First-principles data

BiSb3O8 [C2] (biaxially strained by +2% in the (001) plane) was studied in r2SCAN meta-GGA, where its static dielectric constant equals 21.6.

wurtsalt ZnZrN2 [P3m1] was studied in PET-MAD-S 1.6 (machine-learned potential), where its volume equals 12.2 Å³ per atom.

the W-Ni-Cd compound WNi3Cd2 [P4/mmm] was studied in TPSS, where its volume equals 14.1 Å³ per atom.

Cd6Te5Se [Cm] was studied in MACE-MPA-0 (machine-learned potential), where its volume equals 35.6 Å³ per atom.

Within DFT (PBEsol), ZnSnSb2 [R3m] is found to have a density of states within about 0.2 eV of the Fermi level of 0.129 states/eV per atom.

Within B1WC, zincblende BP is found to have a calculated smallest direct gap of 4.413 eV. In the lab, BP (F-43m) shows a smallest direct gap of 4.25 eV (film, photo- and electroreflectance).

Within AM05, the Ta-W-Ru compound Ta2WRu [Fm-3m] is found to have a formation energy of -0.26 eV per atom.

Within r²SCAN+rVV10, ZrMnCoGe [F-43m] (+3% biaxial strain in the (001) plane, other dimensions held) is found to have an energy relative to the unstrained cell of 32.88 meV/atom and a mean in-plane stress, positive in tension of 12.21 GPa.

Within r2SCAN meta-GGA, the Ta-Nb-V-Al compound TaNb3V4Al4 [Pmm2] is found to have a lattice constant a of 4.933 Å, a lattice constant b of 5.130 Å, a lattice constant c of 7.357 Å, a density of 6.880 g/cm³, a mean distance to the nearest neighbour of 2.649 Å and a shortest distance from Al to its first shell of neighbours of 2.557 Å.

the Nb-W-Pt compound NbW2Pt3 [P4/mmm] was studied in rev-vdW-DF2, where its density of states within about 0.2 eV of the Fermi level equals 0.724 states/eV per atom.

Within r2SCAN meta-GGA, the Gd-Ru-Pt compound Gd2Ru3Pt [R-3m] (remark: doubtful) is found to have a magnetic moment of 2.16 μB per atom.

the scandium cobalt boride ScCo2B2 [Fddd] was studied in SevenNet-l3i5 (machine-learned potential) (remark: doubtful: it relaxed to a cell whose proportions differ from the given one's by over 8%; without LO-TO splitting), where its highest zone-center phonon equals 718 cm⁻¹.

Within r2SCAN meta-GGA, chalcopyrite CuGaTe2 [I-42d] is found to have a calculated band gap of 0.72 eV. Experiment gives it a band gap of 1.24 eV (at about 300 K).

the strontium antimonide SrSb3 [C2/m] was studied in N12, where its formation energy equals -0.35 eV per atom.

Within SevenNet-0 (machine-learned potential), the lead selenide PbSe2 [Pa-3] (remark: without LO-TO splitting) is found to have a highest zone-center phonon of 229 cm⁻¹.

the potassium sodium silver telluride K3Na2AgTe3 [Amm2] was studied in HSE06 hybrid DFT, where its volume equals 32.3 Å³ per atom.

Within r2SCAN meta-GGA, D022 VNi3 (biaxially strained by +0.75% in the (001) plane) is found to have a density of states within about 0.2 eV of the Fermi level of 0.609 states/eV per atom, a mean Fermi velocity of 2.899 10⁵ m/s, an energy relative to the unstrained cell of 1.213 meV/atom and a mean in-plane stress, positive in tension of 2.418 GPa.

Within r2SCAN meta-GGA, the yttrium copper nickel germanide YCuNiGe2 [I-4m2] is found to have a volume of 16.3 Å³ per atom.

Within DFT (PBEsol), Bi3PS2 [Immm] is found to have a formation energy of -0.11 eV per atom.

Within DFT-LDA, the indium gallium phosphide In4GaP5 [I-4] is found to have a calculated smallest direct gap of 0.579 eV. When Ga0.2In0.8P (alloy, F-43m) is measured, the band gap is 1.54 eV (single crystal, 300 K, direct, absorption).

Zn2SiGeSe6 [R3] was studied in HSEsol, where its calculated band gap equals 0.89 eV.

Within HISS, kesterite Cu2ZnSnS4 (biaxially strained by +3.6% in the (001) plane) is found to have a calculated smallest direct gap of 1.982 eV, an energy relative to the unstrained cell of 12.99 meV/atom and a mean in-plane stress, positive in tension of 2.806 GPa.

Within HSE06+D3(BJ), CoPO4 [C2/m] is found to have a volume of 9.2 Å³ per atom.

BeZn3STe3 [R3m] was studied in r2SCAN meta-GGA, where its hole mass (harmonic mean over directions) equals 0.339 m_e.